| crystal | space group | system | functional | remark | average volume per atom [Å3/atom] | lab value |
|---|---|---|---|---|---|---|
| rhombohedral TaSn₂LaO₆ | R3̄, No. 148 | - | r2SCAN | - | 15.4 | - |
| monoclinic Sn₈PdAgNi₄ | C2/m, No. 12 | - | HSE06 | - | 19.3 | - |
| orthorhombic Hf₂SSeTe₂ | Pmm2, No. 25 | P = 0.5 GPa | BEEF-vdW | - | 29.2 | - |
| tetragonal ordered HfIn₀.₈Al₀.₂ | P4/mmm, No. 123 | - | HSE12s+SOC | - | 21.0 | - |
| Be2HgZnTeSe3 | Cm | -1.6% biaxial strain in the (001) plane | PET-MAD-S 1.6 (machine-learned potential) | - | 22.5 | - |
| monoclinic H₃PO₄ | Cm, No. 8 | P = 1 GPa | r²SCAN+D3(BJ) | - | 8.4 | H3PO4 (P212121) at ambient pressure: volume = 8.44 Å³/atom (295 K, diffraction) |
| tetragonal CuV | P4/mmm, No. 123 | - | PBEsol | - | 12.1 | - |
| orthorhombic Ni₆CoFe | Cmcm, No. 63 | biaxial ε_∥ = +0.5%, (010) plane | MACE-MPA-0 (machine-learned potential) | - | 11.1 | - |
| polar orthorhombic ZrO₂ | - | - | PBEsol | - | 11.2 | volume = 11.28 Å³/atom (diffraction) |
| tetragonal Ga₅NiU | P4/mmm, No. 123 | - | HSE06 | not the ground state; doubtful | 17.4 | volume = 17.32 Å³/atom (diffraction) |
| trigonal CrSCl | P3m1, No. 156 | P = 2 GPa | rev-vdW-DF2 | - | 18.3 | - |
| cubic V₄N | Pm3̄m, No. 221 | biaxial ε_∥ = -0.5%, (110) plane | HSE06 | - | 11.9 | - |